DFT results

Measurements on unstrained NiO (Fm-3m) find an ordered moment of 2.2 μB (for Ni, 300 K, magnetic X-ray scattering). When NiO (nickelous oxide) in I4/m (cell parameters taken from SnO) is calculated with vdW-DF2, the DOS within ~0.2 eV of EF is 1.227 states/eV per atom, the spin polarization near the Fermi level is -26.41 % and the max. atomic spin moment ms is 1.084 μ_B.
When SbTeO in I4/mmm is calculated with DFT-PBEsol, the atomic volume is 22 Å³ per atom.
When MnCo in Pm-3m is calculated with DFT-PBEsol, the net magnetic moment μ is 2.0 Bohr magnetons per atom.
We ran PET-OMat-S+D3(BJ) (machine-learned potential) on Al3Se2S in P3m1 and found that its heat of formation is -0.7 eV/atom.
When Cr2MoVN4 in P-6m2 is calculated with DFT-r2SCAN, the DOS within ~0.2 eV of EF is 0.466 states/eV per atom.
We ran DFT-HSE06 on Ba2UAg2S5 in C2/m and found that its net magnetic moment μ is 0.2 Bohr magnetons per atom.
We ran DFT-r2SCAN on Ge7Si2C in R3m (external pressure of 6 GPa) and found that its relative change in volume ΔV/V0 is -6.014 %.
We ran r2SCAN+D3(BJ) on PI5 in P4/nmm and found that its atomic volume is 40 Å³ per atom.
When FeSi4O4 in Cmmm is calculated with DFT-HSE06, the net magnetic moment μ is 0.3 Bohr magnetons per atom.
We ran DFT-r2SCAN on Ni3Fe in I4/mmm and found that its DOS within ~0.2 eV of EF is 0.856 states/eV per atom, its average band velocity magnitude at EF is 2.802 10⁵ m/s, its spin polarization near the Fermi level is -68.00 %, its Voigt–Reuss–Hill shear modulus is 97.60 GPa, its modulus of elasticity (Hill average) is 253.3 GPa and its elastic modulus C11 is 284.9 GPa.
Experiment gives SiBr3 (C2/m) a volume of 33.76 Å³/atom (173 K, diffraction). We ran PET-OMAD-S+D3(BJ) (machine-learned potential) on SiBr3 in R-3 and found that its atomic volume is 30 Å³ per atom.
When Al2B5N4P3 in R3m (on the lattice of Al2B5N4As3) is calculated with r2SCAN+rVV10, the DOS within ~0.4 eV of EF is 0.118 states/eV per atom.
When H4MnO2Cl2 in C2/m (uniaxial strain ε = -1.5% along [001]) is calculated with LDA+U (remark: not the ground state), the net magnetic moment μ is 0.6 Bohr magnetons per atom.
Experimentally, CuGeO3 (Pmma) has a density of 5.11 g/cm³. We ran DFT-r2SCAN on CuGeO3 (copper metagermanate) in P2_1/c and found that its lattice constant a is 4.873 angstrom, its lattice constant b is 6.733 angstrom, its c-axis lattice parameter is 6.302 angstrom, its volumetric mass density is 5.931 g cm⁻³, its average nearest-neighbor distance is 1.838 angstrom and its conventional unit cell angle β is 94.11 deg.
We ran r2SCAN+D3(BJ) on Zr3SSe3Te2 in P3m1 (ε_biax = -2.4% in the (0001) plane) and found that its lattice constant a is 3.729 angstrom, its c-axis lattice parameter is 19.27 angstrom, its volumetric mass density is 5.708 g cm⁻³, its average nearest-neighbor distance is 2.690 angstrom, its distance from sulfur to the closest atom in its first coordination shell is 2.565 angstrom and its longest S–X distance (X = first-shell neighbor) is 2.565 angstrom.
When NaMg2AlSeS3 in Cm (ε_biax = -2% in the (010) plane) is calculated with DFT-r2SCAN, the E(ε) − E(0) is 2.830 meV atom⁻¹ and the ⟨σ∥⟩ (tension positive) is -0.945 GPa.
When FeB-type TiSi in Pnma (+2.25% shear strain between [001] and [010]) is calculated with DFT-HSE06, the DOS within ~0.2 eV of EF is 0.197 states/eV per atom, the E(ε) − E(0) is 2.412 meV atom⁻¹ and the shearing stress (τ) is 2.346 GPa.
When Pb4SSe2Te in C2/m is calculated with DFT-r2SCAN (remark: doubtful), the me* is 0.16 m_e.
In the lab, ZnAs2 (P21/c) shows a band gap of 0.92 eV. We ran r2SCAN+D4 on ZnAs2 (zinc diarsenide) in I4_122 and found that its calculated Eg is 0.7 eV.
We ran DFT-PBEsol on Fr2NaLiSe2 in P-4m2 (+3% uniaxial strain along [100]) and found that its calculated minimum direct energy gap is 1.854 eV.
When BeCu2HfTe4 in I-4 is calculated with DFT-r2SCAN, the volumetric mass density is 6.332 g cm⁻³, the average nearest-neighbor distance is 2.537 angstrom, the lattice constant a is 5.982 angstrom, the c-axis lattice parameter is 12.09 angstrom and the mean bond length between the Hf site and its 4 nearest neighbours is 2.740 angstrom.
When RuMoS4Cl in P4/nmm is calculated with PBEsol+DMFT, the long-time d-shell moment in the paramagnet (maximum over sites) is 0.250 μ_B, the largest instantaneous d-shell magnetic moment is 1.751 μ_B and the effective mass enhancement is 1.151.
We ran r2SCAN+rVV10 on Ta6WSi in Pm-3 and found that its heat of formation is -0.2 eV/atom.
We ran PET-OMat-S (machine-learned potential) on In6AlN7 in I4/mmm and found that its Voigt–Reuss–Hill shear modulus is 95.10 GPa, its modulus of elasticity (Hill average) is 237.9 GPa, its elastic modulus C11 is 314.3 GPa, its elastic modulus C12 is 52.09 GPa, its elastic modulus C13 is 116.0 GPa and its elastic modulus C33 is 235.6 GPa.